Simulation summary

With r2SCAN+D3(BJ), we obtain for C2H6Cl5SeTa [No. 36] (under +3.38% shear between [001] and [100]) a calculated E_gap of 2.52 eV. With AK13, we obtain for Ca2GeAs2 [Cmc21] (on the lattice of Ca2GeP2) a calculated E_gap of 0.84 eV. With WC, we obtain for SrCaFeGeO6 [No. 129] a calculated E_gap of 0.00 eV. With hybrid DFT (HSE06), we obtain for Pt4CuAl5 [No. 123] a calculated E_gap of 0.00 eV. Calculations on LiCdCl3 [No. 36] with mBJ yield a calculated E_gap of 5.14 eV. With hybrid DFT (HSE06), we obtain for Rh5Co [No. 164] (biaxially strained by +0.5% in the (0001) plane) a calculated E_gap of 0.00 eV. Calculations on C18H12N4 [No. 2] with HSE06+D3(BJ) yield a calculated E_gap of 2.18 eV. Calculations on AlGaS2Se [No. 36] (biaxially strained by +1.6% in the (010) plane) with DD-r2SCANH yield a calculated E_gap of 3.49 eV. Calculations on CoCu5Ni2 [No. 139] with AM05+SOC yield a calculated E_gap of 0.00 eV. Calculations on Ni2ZnSi2 [No. 12] with hybrid DFT (HSE06) yield a calculated E_gap of 0.00 eV. Calculations on Ti3Pt3Ge2Si [No. 44] (biaxially strained by -0.8% in the (001) plane) with hybrid DFT (HSE06) yield a calculated E_gap of 1.64 eV. Calculations on CdIn2Se4 [P-42m] with hybrid DFT (HSE06) yield a calculated E_gap of 1.80 eV. In the lab, it shows a band gap of 1.61 eV (pseudocubic, 300 K, indirect, optical). With PBEsol+D3, we obtain for Cs4AuH3 [No. 69] (Fmmm ordering) a calculated E_gap of 1.65 eV. Calculations on In2Al2Ga2Te5Se [No. 8] (+4.5% strain applied along the [010] axis) with GLLB-SC yield a calculated E_gap of 1.26 eV. Calculations on HfNbS4 [No. 164] (+1.6% strain applied along the [1-100] axis) with hybrid DFT (HSE06) yield a calculated E_gap of 0.00 eV. With rev-vdW-DF2, we obtain for Ti2SnSe6 [No. 162] (lattice fixed to that of Hf2SnSe6) a calculated E_gap of 0.00 eV. With HSEsol, we obtain for Be3Zn3SeTe5 [P3m1] a calculated E_gap of 1.85 eV. Calculations on Sn3Hg3Se2Te4 [No. 12] (ordered C2/m structure with 50% unlike-atom pairs) with MS0 yield a calculated E_gap of 0.00 eV. With vdW-DF-C09, we obtain for AuF3 [No. 12] (lattice fixed to that of CuF3) (remark: doubtful: a missing or small moment may come from starting with too little spin, or none) a calculated E_gap of 0.00 eV. With WC, we obtain for HfPd8 [No. 139] (+2% strain applied along the [001] axis) a calculated E_gap of 0.00 eV. Calculations on C4H11NO2Se [Pmn21] (on the lattice of C4H11NO2S) with GW (G0W0@HSE06) yield a calculated E_gap of 7.63 eV. Calculations on C28H12F4N4O2S2 [No. 2] (under 3 GPa) with r2SCAN+D3(BJ)-ATM yield a calculated E_gap of 0.38 eV. Calculations on GeS2 [No. 14] (lattice fixed to that of SiS2) with DFT (r2SCAN) yield a calculated E_gap of 2.57 eV. As measured, unstrained GeS2 (amorphous) has an optical gap of 3.07 eV. With hybrid DFT (HSE06), we obtain for In3S4 [Cmmm] (-2% uniaxial strain along [010]) a calculated E_gap of 0.00 eV. Calculations on ordered CrAl0.5In0.5Se3 [No. 8] (spin-unpolarized) with DFT (r2SCAN) yield a calculated E_gap of 0.00 eV. With HSE06+D3(BJ), we obtain for LiZnCl3 [Cmc21] a calculated E_gap of 5.91 eV. Calculations on Ag3AsS3Te [No. 160] with HSE12s yield a calculated E_gap of 1.82 eV. Calculations on zincblende MgTe (under 4.5 GPa) with DFT (r2SCAN) yield a calculated E_gap of 3.07 eV. Experiment gives MgTe (zincblende, F-43m) at ambient pressure a band gap of 3.4 eV (direct, low temperature). With GW (G0W0@PBEsol), we obtain for MgZn2O3 [I-4m2] (+2% biaxial strain in the (110) plane, other dimensions held) a calculated E_gap of 2.79 eV. When MgZn2O3 (alloy, P63mc) is measured, the band gap is 3.99 eV (film, optical transmission). With HSE12, we obtain for Mo2FePt9 [No. 123] a calculated E_gap of 0.00 eV. With optPBE-vdW, we obtain for MnS2 [P63mc] a calculated E_gap of 0.00 eV. Experiment gives MnS2 (Pa-3) a band gap of 2.0 eV (approximate value quoted from Zhou et al.). With HSE06+D3(BJ), we obtain for N [No. 136] a calculated E_gap of 8.77 eV. When N2 (Pa-3) is measured, the optical gap is 8.5 eV (film, 6 K, VUV absorption).